compound; symmetry; system; expt.; functional; remark; result
Al1 As1 Ga1 N1(11-20) surface; No. 156; 3.5 Å thick layer; -; LDA; -; calculated smallest direct gap 2.127 eV
As5 Ga4 In1; No. 82; -; -; PBEsol; -; "lattice constant a 9.079 Å; lattice constant c 5.748 Å; density 5.386 g/cm³; mean distance to the nearest neighbour 2.470 Å; mean distance from As to its 4 nearest neighbours 2.489 Å"
Mo1 Nb1 S4; No. 160; neutral vacant Nb site (VNb), cell size N_atoms = 24; -; vdW-DF-cx; -; density of states within about 0.4 eV of the Fermi level 0.281 states/eV per atom
Cl4 Fe1 Li2; No. 65; neutral Fe-on-Li antisite (FeLi), 28-site supercell, all Δμ = 0 relative to the elemental phases; -; MACE-MPA-0 (machine-learned potential); -; formation energy 3.69 eV
Pd2 Se3 Te1; No. 4; neutral vacant Se site (VSe) (site 2 of 3), cell size N_atoms = 24; -; HSE06@PBE; -; "calculated widest gap near the Fermi level 0.681 eV; calculated gap between filled and empty levels 0.681 eV"
ScCdInO4; R3m; (11-20) surface, 7.0 Å film; -; PBE; -; electron affinity 4.15 eV
CaIn2Si2; P4mm; -; -; PBEsol; -; formation energy 0.04 eV/atom
Co1 Si1 V1; No. 216; -; Co1 Si1 V1 (Pnma): volume = 12.23 Å³/atom (293 K, diffraction); PET-OMat-S (machine-learned potential); -; volume 13.3 Å³/atom
Ag5 Cd1 Mg4; No. 123; -; -; MS2; -; density of states within about 0.4 eV of the Fermi level 0.272 states/eV per atom
CrNiTe2; P-3m1; (11-20) surface, 6.0 Å film; -; PBE; doubtful; work function 4.66 eV
AgCrS2; R3m; (11-20) surface, 6.9 Å film; -; PBEsol; -; surface energy 0.73 J/m2
Ba2 O3 Sr1; No. 164; neutral Cu at an interstitial site (Cu_i), 24-site supercell, all Δμ = 0 relative to the elemental phases; -; vdW-DF-C09; doubtful: it includes the strain energy of another functional's geometry; formation energy 3.69 eV